DFT (PBEsol) run on rock-salt scandium bismuthide(0 0 1) slab, 12.0 Å film finished: near-Fermi-level density of states (DOS, window half-width ≈ 0.2 eV) = 0.205 states/eV per atom
MACE-MPA-0+D3(BJ) (machine-learned potential) run on lithium thiogallate(1 0 0) slab (space group Pmn21, orthorhombic), 17.1 Å film finished: specific surface energy = 0.53 J/m^2
DFT (PBEsol) run on CdZn2S2Te (space group P3m1, trigonal), chlorine incorporated on the sulfur sublattice (Cl_{S}) (site 1 of 4), 1 in 12 finished: lattice parameter a = 4.084 angstrom, length of lattice vector c = 20.10 angstrom, ⟨d⟩ from the doped site to its 4 NNs = 2.720 angstrom, change in average atomic volume = 2.261 %
DFT (LDA) run on hexagonal WC (space group P-6m2), B substituting for C, under -3% of biaxial strain in the (0001) plane, 1 in 18 (remark: doubtful: it includes the strain energy of another functional's geometry) finished: substitutional energy = 0.89 eV
DFT (LDA) run on CaPbS2(11-20) slab (space group R-3m, rhombohedral), 6.1 Å film finished: computed bandgap energy = 0.25 eV
DFT (PBE) run on B2 ruthenium monosilicide (remark: doubtful) finished: near-Fermi-level density of states (DOS, window half-width ≈ 0.2 eV) = 0.116 states/eV per atom
PET-OMat-S (machine-learned potential) run on wurtzite indium nitride(10-10) slab (space group P63mc, hexagonal), 9.3 Å film finished: specific surface energy = 1.18 J/m^2
MACE-MPA-0 (machine-learned potential) run on Al7P6As (space group Cm, monoclinic), neutral aluminum vacancy (V_{Al}) (site 4 of 7), 42-atom cell, from the pure elements finished: energy of formation = 3.48 eV
vdW-DF run on monoclinic GaAlO3(1 0 0) slab, 17.7 Å film (remark: doubtful: it includes the strain energy of another functional's geometry) finished: specific surface energy = 0.85 J/m^2
DFT (LDA) run on zirconium trichloride (space group P63/mcm, hexagonal), sulfur incorporated on the chlorine sublattice (S_{Cl}), 1 in 18 (remark: doubtful) finished: near-Fermi-level density of states (DOS, window half-width ≈ 0.4 eV) = 0.229 states/eV per atom
HSE06@PBE run on Sr2ZrSnO6(1 0 0) slab (space group I4/m, tetragonal), 5.8 Å film finished: computed Eg (direct) = 4.659 eV
MS2 run on TaNbRu6 (space group P4/mmm), neutral Ta vacancy, 32-atom cell, from the pure elements (remark: doubtful: it includes the strain energy of another functional's geometry) finished: energy of formation = 5.03 eV
DFT (PBE) run on ZrTiTe2Se2, sheet finished: work function φ = 5.04 eV
DFT (PBE) run on NbW2Si6 (space group C2/m), neutral O interstitial, 27-atom cell, from the pure elements finished: energy of formation = 0.43 eV
DFT (PBEsol) run on MnFeNi(11-20) slab (space group P3m1, trigonal), 3.7 Å film (remark: doubtful) finished: near-Fermi-level density of states (DOS, window half-width ≈ 0.2 eV) = 1.812 states/eV per atom
rev-vdW-DF2 run on NbW2MoS8 (space group P3m1, trigonal), neutral tungsten vacancy (V_{W}) (site 1 of 2), 36-atom cell finished: near-Fermi-level density of states (DOS, window half-width ≈ 0.4 eV) = 0.242 states/eV per atom
rev-vdW-DF2 run on rhombohedral bismuth selenide finished: volume per atom = 29.0 Å^3/atom [measured: volume 28.38 Å³/atom (diffraction)]
PBE+D3(BJ) run on HfSSe (space group P2/m, monoclinic), neutral hafnium vacancy (V_{Hf}) (next to 2 S and 4 Se), 24-atom cell finished: avg. 1NN radial relaxation around the defect (+ outward, − inward) = -0.063 angstrom, maximum host-atom displacement = 0.183 angstrom
PBE+D3(BJ) run on Hf2ZrSe3Te3 (space group Cm, monoclinic) finished: volume per atom = 26.5 Å^3/atom
r²SCAN+D3(BJ)-ATM run on GaAl7(11-20) slab (space group R-3m, rhombohedral), 5.5 Å film finished: work function φ = 4.27 eV
rev-vdW-DF2 run on rhombohedral graphite (carbon), nanosheet, 5 layers (remark: doubtful) finished: cleavage energy = 0.44 J/m^2
RPBE run on Fe2GaN3(0 1 0) slab (space group Imm2, orthorhombic), 18.9 Å film (remark: doubtful: it includes the strain energy of another functional's geometry) finished: specific surface energy = 1.22 J/m^2
DFT (LDA) run on Li5In4 (space group P-3m1) (remark: doubtful: it includes the strain energy of another functional's geometry) finished: E_form = -0.37 eV per atom
DFT (PBEsol) run on ThOSe (space group P4/nmm) finished: volume per atom = 18.6 Å^3/atom [measured: volume 18.88 Å³/atom (100 K, diffraction)]
MACE-MPA-0 (machine-learned potential) run on ZrSnTe4 (space group P-3m1, trigonal), bismuth incorporated on the tin sublattice (Bi_{Sn}), 1 in 4 (remark: doubtful: it includes the strain energy of another functional's geometry) finished: substitutional energy = 0.13 eV
DFT (PBEsol) run on Be2Al3GaO8 (space group Pm, monoclinic), neutral aluminum vacancy (V_{Al}) (site 1 of 3), 42-atom cell finished: total spin moment ms of the cell = 2.999 Bohr magnetons, max. atomic spin moment ms = 0.774 Bohr magnetons
DFT (PBEsol) run on ZrTiSnSe6, sheet finished: near-Fermi-level density of states (DOS, window half-width ≈ 0.4 eV) = 0.189 states/eV per atom
DFT (PBEsol) run on LiCo2GaO4 (space group C2/m), (010) surface, 5.7 Å film finished: specific surface energy = 0.79 J/m^2
DFT (PBEsol) run on Ga2NP (space group Pmn21), (100) surface, 7.0 Å film finished: ionization potential (IP) = 5.62 eV
DFT (LDA) run on β-mercury sulfide (space group F-43m, cubic), neutral mercury self-interstitial (Hg_{i}), 32-atom cell, Hg-rich (remark: doubtful: it includes the strain energy of another functional's geometry) finished: energy of formation = 2.56 eV
PBE+D3(BJ) run on CaCdBr4 (space group P2/m, monoclinic), nanosheet, 3 layers finished: computed Eg (direct) = 3.272 eV
WC run on TiNbO4 (space group I-4m2, tetragonal) finished: near-Fermi-level density of states (DOS, window half-width ≈ 0.2 eV) = 0.600 states/eV per atom, spin polarization near the Fermi level = 67.44 %, max. atomic spin moment ms = 0.423 Bohr magnetons